Calculated properties

Within WC, CdGa (space group P-6m2) (remark: doubtful) is found to have an average electron speed at the Fermi level of 11.58 10⁵ m/s.

tetragonal RuPtNi₂Ge₂ (space group P4mm, tetragonal) was studied in LDA, where its theoretical band gap equals 0.00 eV.

Within QSGW, tetragonal LiNbO₃ (space group P4mm, tetragonal) is found to have a theoretical lowest direct bandgap of 5.509 eV. Experimentally, LiNbO3 (R3c) has a smallest direct gap of 3.9 eV (single crystal, 298 K, direct transition).

Within GGA-PBEsol, monoclinic B₄As₃P (space group Cm, monoclinic) is found to have a Hill shear modulus of 136.8 GPa, a VRH-averaged elastic modulus E of 313.7 GPa, an ω_max(Γ) of the simulation cell of 738.5 cm^-1, a formation energy referenced to the P63mc phases of BP and BAs of 12.74 meV per atom, a ν_VRH of 0.147 and a calculated Vickers hardness (empirical relation) of 20.66 GPa.

Within DD-RSH-CAM, tetragonal Cd₄MgSe₅ (space group I-4m2, tetragonal) (at the lattice parameters of Cd₄MgS₅) is found to have a theoretical band gap of 2.67 eV.

orthorhombic CaMgRh₂O₂ (space group Fmmm, orthorhombic) was studied in AM05, where its enthalpy of formation equals -1.06 eV per atom.

Within LDA, tetragonal YAlO₂S (space group P4mm, tetragonal) (remark: without LO-TO splitting) is found to have a highest optical phonon frequency at Γ of 648 cm^-1.

MoAuSe4 (space group P2/m) was studied in SevenNet-0 (machine-learned potential), where its enthalpy of formation equals -0.28 eV per atom.

Within rigid-ion Morse (force field), rhombohedral SrZnO₂ (space group R-3m, rhombohedral) (remark: doubtful: it relaxed to a cell whose proportions differ from the given one's by over 8%) is found to have an atomic volume of 19.6 Å³/atom. When SrZnO2 (Pnma) is measured, the volume is 13.90 Å³/atom (diffraction).

rhombohedral Nb₂WB₆ (space group R-3m, rhombohedral) was studied in optB88-vdW, where its atomic volume equals 9.2 Å³/atom.

Within GGA-PBEsol, ZnCd2C3N6 (space group C2/m) is found to have a static dielectric constant of 14.2.

Within HSE06+D3(BJ), monoclinic TiSnSe₄ (space group C2/m, monoclinic) is found to have an atomic volume of 22.8 Å³/atom.